Simulation summary

Zn5Se4Te in I-4m2, +2% biaxial strain in the (100) plane
functional: PBE
lattice constant c: 29.62 Å
density: 5.035 g/cm³
mean distance to the nearest neighbour: 2.525 Å
shortest distance from Te to its first shell of neighbours: 2.644 Å
longest distance from Te to its first shell of neighbours: 2.661 Å
strain normal to the (100) plane: -1.277 %

Ti2CN in P4/mmm, No. 123, -1% uniaxial strain along [100]
functional: PBEsol
lattice constant c: 4.255 Å
density: 5.305 g/cm³
mean distance to the nearest neighbour: 2.116 Å
shortest distance from Ti to its first shell of neighbours: 2.116 Å
longest distance from Ti to its first shell of neighbours: 2.128 Å
mean transverse strain: 0.215 %

Hf3WC4 in R-3m, No. 166, -1.2% biaxial strain in the (11-20) plane
functional: PBE
lattice constant c: 31.27 Å
density: 13.59 g/cm³
mean distance to the nearest neighbour: 2.245 Å
shortest distance from C to its first shell of neighbours: 2.196 Å
longest distance from C to its first shell of neighbours: 2.304 Å
strain normal to the (11-20) plane: 0.664 %

Ge3C in P3m1, No. 156, +2.4% biaxial strain in the (10-10) plane
functional: PBEsol
lattice constant c: 12.36 Å
density: 5.455 g/cm³
mean distance to the nearest neighbour: 2.155 Å
shortest distance from C to its first shell of neighbours: 2.007 Å
longest distance from C to its first shell of neighbours: 2.195 Å
strain normal to the (10-10) plane: -1.681 %

Ti6GaPb in P-6m2, No. 187, +1% uniaxial strain along [11-20]
functional: PBE
lattice constant c: 4.735 Å
density: 6.645 g/cm³
mean distance to the nearest neighbour: 2.879 Å
shortest distance from Pb to its first shell of neighbours: 2.910 Å
longest distance from Pb to its first shell of neighbours: 2.957 Å
mean transverse strain: -0.417 %

Fe5Ni in R-3m, No. 166, -1.6% biaxial strain in the (11-20) plane
functional: PBE
lattice constant c: 18.67 Å
density: 6.851 g/cm³
mean distance to the nearest neighbour: 2.350 Å
shortest distance from Ni to its first shell of neighbours: 2.359 Å
longest distance from Ni to its first shell of neighbours: 2.389 Å
strain normal to the (11-20) plane: 2.315 %

MnSe in P63/mmc, No. 194, +0.5% biaxial strain in the (10-10) plane
functional: PBEsol
lattice constant c: 6.079 Å
density: 6.241 g/cm³
mean distance to the nearest neighbour: 2.606 Å
shortest distance from Se to its first shell of neighbours: 2.606 Å
longest distance from Se to its first shell of neighbours: 2.615 Å
strain normal to the (10-10) plane: -0.376 %
measured: unstrained MnSe (Fm-3m): density 5.55 g/cm³ (288 K); unstrained MnSe (NiAs type, P63/mmc): a = 3.87, c = 6.3 Å (powder, 4.2 K, neutron diffraction)

Cu2AuIn2 in P3m1, No. 156, +2% biaxial strain in the (10-10) plane
functional: PBEsol
lattice constant c: 5.386 Å
density: 10.30 g/cm³
mean distance to the nearest neighbour: 2.615 Å
shortest distance from In to its first shell of neighbours: 2.524 Å
longest distance from In to its first shell of neighbours: 3.010 Å
strain normal to the (10-10) plane: -1.983 %

ordered In0.5Al0.5P0.5Sb0.5 in P3m1, No. 156, +1% biaxial strain in the (10-10) plane
functional: PBE
lattice constant c: 7.207 Å
density: 4.320 g/cm³
mean distance to the nearest neighbour: 2.590 Å
shortest distance from P to its first shell of neighbours: 2.527 Å
longest distance from P to its first shell of neighbours: 2.599 Å
strain normal to the (10-10) plane: -0.732 %

CuInO2 in P4mm, at 12 GPa
functional: PBEsol
remark: doubtful
lattice constant c: 2.897 Å
change in volume: -9.973 %

LaYAl2O6 in I-42m, +0.8% uniaxial strain along [100]
functional: PBE
lattice constant c: 7.580 Å
density: 5.812 g/cm³
mean distance to the nearest neighbour: 2.011 Å
shortest distance from Y to its first shell of neighbours: 2.350 Å
longest distance from Y to its first shell of neighbours: 2.350 Å
mean transverse strain: -0.172 %

stannite Ag2ZnSnS4, +2.4% biaxial strain in the (100) plane
functional: PBEsol
lattice constant c: 12.17 Å
density: 4.882 g/cm³
mean distance to the nearest neighbour: 2.401 Å
shortest distance from Zn to its first shell of neighbours: 2.349 Å
longest distance from Zn to its first shell of neighbours: 2.349 Å
strain normal to the (100) plane: -3.742 %
measured: unstrained Ag2ZnSnS4 (pirquitasite, I-4): density 4.822 g/cm³ (calculated from X-ray cell, X-ray diffraction); unstrained Ag2ZnSnS4 (pirquitasite, stannite type, I-42m): a = 5.786, c = 10.829 Å

low kalsilite (KAlSiO4), -3% biaxial strain in the (11-20) plane
functional: PBEsol
lattice constant c: 8.543 Å
density: 2.701 g/cm³
mean distance to the nearest neighbour: 1.806 Å
shortest distance from K to its first shell of neighbours: 2.831 Å
longest distance from K to its first shell of neighbours: 2.975 Å
strain normal to the (11-20) plane: 1.870 %
measured: unstrained KAlSiO4 (P63): a = 5.161, c = 8.693 Å (diffraction); unstrained KAlSiO4 (kalsilite, P63): density 2.61 g/cm³

Nb4C3 in R-3m, -0.5% uniaxial strain along [11-20]
functional: PBEsol
remark: doubtful: the cells may differ in a second way, such as a distortion that only some of them made, so their differences needn't come from the stated change
lattice constant c: 30.43 Å
density: 7.928 g/cm³
mean distance to the nearest neighbour: 2.176 Å
shortest distance from Nb to its first shell of neighbours: 2.144 Å
longest distance from Nb to its first shell of neighbours: 2.239 Å
mean transverse strain: 0.171 %
measured: unstrained Nb4C3 (laitakarite type, R-3m): a = 3.14, c = 30.1 Å

Hf5Al2C3 in R-3m, -1.2% uniaxial strain along [11-20]
functional: PBE
lattice constant c: 51.23 Å
density: 10.33 g/cm³
mean distance to the nearest neighbour: 2.403 Å
shortest distance from Hf to its first shell of neighbours: 2.222 Å
longest distance from Hf to its first shell of neighbours: 2.353 Å
mean transverse strain: 0.231 %

Sc2YAlO6 in P-6m2, No. 187, at 16 GPa
functional: LDA
remark: doubtful
lattice constant c: 11.23 Å

Pb3HfTi2O9 in Pmm2, No. 25
functional: PBEsol
remark: doubtful
lattice constant c: 4.229 Å

YLuAl2O6 in P-3m1, No. 164, +1.6% biaxial strain in the (10-10) plane
functional: PBE
lattice constant c: 11.70 Å
density: 5.728 g/cm³
mean distance to the nearest neighbour: 1.953 Å
shortest distance from Y to its first shell of neighbours: 2.256 Å
longest distance from Y to its first shell of neighbours: 2.273 Å
strain normal to the (10-10) plane: -1.562 %

ordered AlAs0.5Sb0.5 in R3m, No. 160, +1.6% biaxial strain in the (10-10) plane
functional: PBEsol
lattice constant c: 20.90 Å
density: 3.912 g/cm³
mean distance to the nearest neighbour: 2.533 Å
shortest distance from Sb to its first shell of neighbours: 2.622 Å
longest distance from Sb to its first shell of neighbours: 2.693 Å
strain normal to the (10-10) plane: -1.069 %

NaAg2BiS4 in I-42m, No. 121
functional: LDA
remark: doubtful
lattice constant c: 10.44 Å

BiGaO3 in P63/mmc, No. 194, at 3 GPa
functional: PBEsol
remark: doubtful
lattice constant c: 12.03 Å

hexagonal-diamond Ge in P63/mmc, No. 194, -0.8% biaxial strain in the (10-10) plane
functional: PBEsol
lattice constant c: 6.554 Å
density: 5.314 g/cm³
mean distance to the nearest neighbour: 2.447 Å
shortest distance from Ge to its first shell of neighbours: 2.447 Å
longest distance from Ge to its first shell of neighbours: 2.459 Å
strain normal to the (10-10) plane: 0.378 %
measured: Ge (P63/mmc): a = 3.986, c = 6.577 Å (nanostructure, synchrotron X-ray diffraction); unstrained Ge (Fd-3m): density 5.3 g/cm³ (grey-white form)

PdPtAsI in P3m1, No. 156
functional: r2SCAN
remark: doubtful
lattice constant c: 6.697 Å

ScAlN2 in Pna21, -0.75% biaxial strain in the (100) plane
functional: PBEsol
remark: doubtful
lattice constant c: 4.753 Å

ordered KCl0.5Br0.5 in R-3m, No. 166, -1.5% uniaxial strain along [11-20]
functional: PBE
lattice constant c: 22.75 Å
density: 2.334 g/cm³
mean distance to the nearest neighbour: 3.223 Å
shortest distance from Br to its first shell of neighbours: 3.302 Å
longest distance from Br to its first shell of neighbours: 3.313 Å
mean transverse strain: 0.460 %

GaAlO3 in R32, No. 155, -2.4% biaxial strain in the (10-10) plane
functional: PBE
lattice constant c: 13.05 Å
density: 5.258 g/cm³
mean distance to the nearest neighbour: 1.882 Å
shortest distance from Ga to its first shell of neighbours: 1.902 Å
longest distance from Ga to its first shell of neighbours: 2.136 Å
strain normal to the (10-10) plane: 1.828 %

ordered HfGe0.5Si0.5O4 in I-4, No. 82
functional: PBEsol
remark: doubtful
lattice constant c: 10.41 Å
mean distance from the Hf site to its 8 nearest neighbours: 2.178 Å

Mo3ReS8 in P-6m2, No. 187, +2% uniaxial strain along [11-20]
functional: PBE+D3(BJ)
lattice constant c: 23.88 Å
density: 5.837 g/cm³
mean distance to the nearest neighbour: 2.393 Å
shortest distance from S to its first shell of neighbours: 2.386 Å
longest distance from S to its first shell of neighbours: 2.411 Å
mean transverse strain: -0.358 %

Ag2CuGa in P4/mmm, No. 123, at 16 GPa
functional: PBEsol
remark: doubtful
lattice constant c: 3.717 Å

ordered Sc0.5In0.25Al0.25N in I-4m2, No. 119, -0.8% biaxial strain in the (100) plane
functional: PBEsol
lattice constant c: 8.674 Å
density: 5.500 g/cm³
mean distance to the nearest neighbour: 2.114 Å
shortest distance from In to its first shell of neighbours: 2.220 Å
longest distance from In to its first shell of neighbours: 2.258 Å
strain normal to the (100) plane: 0.650 %

FeCoB2 in I-4m2, +0.5% uniaxial strain along [100]
functional: PBEsol
lattice constant c: 14.56 Å
density: 7.333 g/cm³
mean distance to the nearest neighbour: 1.942 Å
shortest distance from B to its first shell of neighbours: 1.794 Å
longest distance from B to its first shell of neighbours: 1.800 Å
mean transverse strain: -0.155 %

β-Si3N4 in P63/m, -1% biaxial strain in the (10-10) plane
functional: PBE
lattice constant c: 2.896 Å
density: 3.175 g/cm³
mean distance to the nearest neighbour: 1.737 Å
shortest distance from Si to its first shell of neighbours: 1.736 Å
longest distance from Si to its first shell of neighbours: 1.747 Å
strain normal to the (10-10) plane: 0.710 %
measured: unstrained Si3N4 (P63/m): density 3.2 g/cm³ (ceramic, hot-pressed, >95% Si3N4); unstrained Si3N4 (β, P63/m): a = 7.608, c = 2.91 Å